Simulation summary

| crystal | space group | functional | remark | atomic volume [Å3/atom] | experiment |
|---|---|---|---|---|---|
| Ti2Pt6CuAg3 | Cm | EAM (force field) | doubtful: it relaxed to a cell whose proportions differ from the given one's by over 8% | 15 | - |
| tetragonal Sr4Ir3PtSi4 | I-42m, #121 | PET-MAD-S 1.6 (machine-learned potential) | - | 26 | - |
| orthorhombic HfZrTa2Sn2 | Fmm2, #42 | PET-OMat-S (machine-learned potential) | - | 21 | - |
| monoclinic Cu2ZnGeSe3Te | Cm, #8 | PET-MAD-S 1.6 (machine-learned potential) | - | 23 | - |
| hexagonal La3AuAl3Si2 | P-62m, #189 | DFT-r2SCAN | - | 23 | - |
| tetragonal Sc5RhAu4 | P4/mmm, #123 | PET-OMat-S (machine-learned potential) | - | 19 | - |
| triclinic Zr4Ru | P-1, #2 | DFT-HSE06 | - | 21 | - |
| Ca2PdPtIn | C2 | DFT-PBEsol | - | 22 | - |
| hexagonal TiO2 | P6222, #180 | revTPSS | - | 20 | TiO2 (P42/mnm): volume = 10.41 Å³/atom (diffraction) |
| monoclinic Bi4Sb2Se4Te5 | Cm, #8 | r2SCAN+D3(BJ) | - | 32 | - |
| tetragonal HfTi3Mn2 | P4/mmm, #123 | DFT-PBEsol | - | 15 | - |
| tetragonal Na2CdSiSe4 | I-42m, #121 | HSEsol | - | 23 | - |
| Ti3Ir2In3 | P-62m | PET-MAD-S 1.6 (machine-learned potential) | - | 18 | - |
| VCo2Sn3 | Cmmm | DFT-r2SCAN | - | 19 | - |
| monoclinic HfSSe | Cm, #8 | HSE06+D3 | - | 24 | - |
| tetragonal Mg4ZnIn5 | P4/mmm, #123 | PET-OMat-S (machine-learned potential) | doubtful: it relaxed to a cell whose proportions differ from the given one's by over 8% | 23 | - |
| tetragonal Hf2Pt2AlSb | I-42d, #122 | DFT-PBEsol | - | 20 | - |
| orthorhombic BaCu2Te2 | Pnma, #62 | PET-OMAD-S (machine-learned potential) | - | 25 | - |
| trigonal LaAlPb2 | P-3m1, #164 | DFT-HSE06 | - | 30 | - |
| TiAlPt10P2 | I4/mmm | MACE-MPA-0 (machine-learned potential) | - | 15 | - |
| tetragonal PtCoNi2Si2 | P4mm, #99 | DFT-HSE06 | - | 12 | - |
| monoclinic BiSb7S12 | Pm, #6 | HSE06+D3 | - | 25 | - |
| cubic Zr3Ir | Pm-3n, #223 | BEEF-vdW | - | 20 | Zr3Ir (I-42m): volume = 20.59 Å³/atom (diffraction) |
| monoclinic ZnSnBiSb | Cc, #9 | SG4 | - | 32 | - |